First-principles data

## HfMoSn2S8 (C2/m), +1.5% biaxial strain in the (010) plane
PET-OMat-S (machine-learned potential) results
remark: without LO-TO splitting
highest phonon wavenumber at q = 0 (without LO–TO splitting): 318 cm-1

## Ru3Pt (Pm-3m)
r²SCAN+rVV10 results
near-Fermi-level density of states (DOS, window half-width ≈ 0.2 eV): 0.955 states/eV per atom
average electron speed at the Fermi level: 6.377 10⁵ m/s

## CaFH2Rb (P4/mmm, no. 123), -0.8% uniaxial strain along [100]
N12 results
cell volume per atom: 17.6 Å3/atom

## Ca2HSb (P4/nmm, no. 129)
PET-MAD-S 1.6 (machine-learned potential) results
G_VRH: 31.42 GPa
E_VRH: 75.48 GPa
elastic stiffness c11: 79.31 GPa
elastic stiffness c12: 25.14 GPa
elastic stiffness c13: 14.03 GPa
elastic stiffness c33: 116.1 GPa

## C2N2TaZr3 (R-3m, no. 166), +3% biaxial strain in the (0001) plane
WC results
near-Fermi-level density of states (DOS, window half-width ≈ 0.2 eV): 0.318 states/eV per atom

## SeSn (P2_1/m, no. 11)
rVV10 results
cell volume per atom: 28.5 Å3/atom
measured: SeSn (Fm-3m): volume 27.27 Å³/atom (diffraction)

## BaLi2Na2P2 (R-3m, no. 166)
HSE06 results
cell volume per atom: 22.2 Å3/atom

## AgIrS2 (P-3m1, no. 164)
r²SCAN+D3(BJ)-ATM results
direction-averaged hole mass mh (harmonic mean): 0.408 m_e

## AlP3 (R-3m)
PET-MAD-S 1.6 (machine-learned potential) results
elastic stiffness c44: 39.76 GPa
Poisson's ratio νH in the Hill approximation: 0.227
polycrystalline longitudinal elastic wave velocity vl: 7.280 km/s
transverse acoustic velocity vT in polycrystalline form: 4.326 km/s
Debye temperature ΘD from the average sound velocity: 553.0 K

## Mg3SeSnTe3 (Pmm2, no. 25)
r²SCAN results
remark: without LO-TO splitting
highest phonon wavenumber at q = 0 (without LO–TO splitting): 268 cm-1

## Cs2H5Li3 (C2/m, no. 12)
PBEsol results
cell volume per atom: 16.4 Å3/atom

## TiNbC2 (R-3m)
r²SCAN results
resistivity ρ at 300 K: 19.2 uOhm cm

## BrI4In4Tl (Immm, no. 71)
PBEsol results
compression modulus: 18 GPa

## CaO4Rb2Th (P2/m, no. 10)
PBEsol results
compression modulus: 72 GPa

## FH2K2Na (Cm, no. 8)
HSE06 results
theoretical band gap Eg: 4.39 eV

## Bi2O2Se (I4/mmm)
GLLB-SC results
theoretical lowest direct bandgap: 2.495 eV

## GeO14Sc4Si3 (Pm, no. 6)
r²SCAN+rVV10 results
formation energy: -3.27 eV atom⁻¹

## Au2In2Y (I4/mmm, no. 139)
LDA (VWN) results
theoretical band gap Eg: 0.00 eV

## MoP4TaZr2 (Pmm2, no. 25)
OFR2 results
formation energy: -1.02 eV atom⁻¹

## GaSiY2 (Pm, no. 6)
rSCAN results
remark: doubtful: it includes the strain energy of another functional's geometry
enthalpy of mixing ΔH_mix from the Cmcm end members YGa and YSi: -23.50 meV atom⁻¹

## rock-salt AlP
r²SCAN results
a-axis length: 5.047 angstrom
volumetric mass density: 2.994 g/cm3
mean distance to the closest neighbouring atom: 2.524 angstrom
measured: AlP (cubic, F-43m): density 2.4 g/cm³ (300 K)

## CsAgMgTe2 (I-4m2), on the lattice of CsAgCdTe2
MS2 results
theoretical lowest direct bandgap: 2.004 eV

## AuHfPt2 (I4/mmm, no. 139), +1% biaxial strain in the (001) plane, other dimensions held
PBEsol results
remark: without LO-TO splitting
highest phonon wavenumber at q = 0 (without LO–TO splitting): 144 cm-1

## CsK2P (Fm-3m, no. 225)
LDA results
Poisson's ratio νH in the Hill approximation: 0.277
polycrystalline longitudinal elastic wave velocity vl: 3.303 km/s
transverse acoustic velocity vT in polycrystalline form: 1.835 km/s
Debye temperature ΘD from the average sound velocity: 194.6 K